Calculated properties

double perovskite Cs2AgInBr6 (Fm-3m) by PBE+D3 -> bulk elastic modulus 26 GPa
ordered InP0.5Sb0.5 (P3m1), ε = +1.5% along [0001], all other strain components zero by PBE -> frequency of the lowest Γ-point optical mode (negative values denote imaginary frequencies) 39.97 cm-1
MoS2, sheet, +1.6% uniaxial strain in its plane, at right angles to a shortest lattice vector, other dimensions held by PBEsol -> electron affinity χ 4.26 eV
Hf3Nb2C5 (R-3m), at 10 GPa by r2SCAN -> volume per atom 11.5 Å^3/atom
B4 magnesia, biaxial ε∥ = +1%, (10-10) plane by PET-OMAD-S (machine-learned potential) (remark: without LO-TO splitting) -> highest-frequency Γ mode without LO–TO splitting 522 cm-1 [measured: unstrained MgO (rocksalt, Fm-3m): highest zone-centre phonon = 396 cm⁻¹ (single crystal, 300 K, infrared spectroscopic ellipsometry)]
Pb3SeTe2 (C2/m) by r2SCAN -> density ρ 8.013 g/cc, mean nearest-neighbour distance 3.154 Å, a 7.858 Å, b-axis lattice constant 13.62 Å, lattice parameter c 7.857 Å, conventional-cell β 109.5 °
K3TaNb2O9 (Cmmm), -0.5% uniaxial strain along [010] by PBEsol -> a 5.651 Å, b-axis lattice constant 16.83 Å, lattice parameter c 3.990 Å, density ρ 5.496 g/cc, mean nearest-neighbour distance 2.153 Å, shortest bond length from Nb to its first coordination sphere 1.989 Å
zinc-blende ZnS (F-43m) by B3LYP -> theoretical band gap Eg 3.42 eV [measured: band gap = 3.66 eV (zincblende, 300 K, direct)]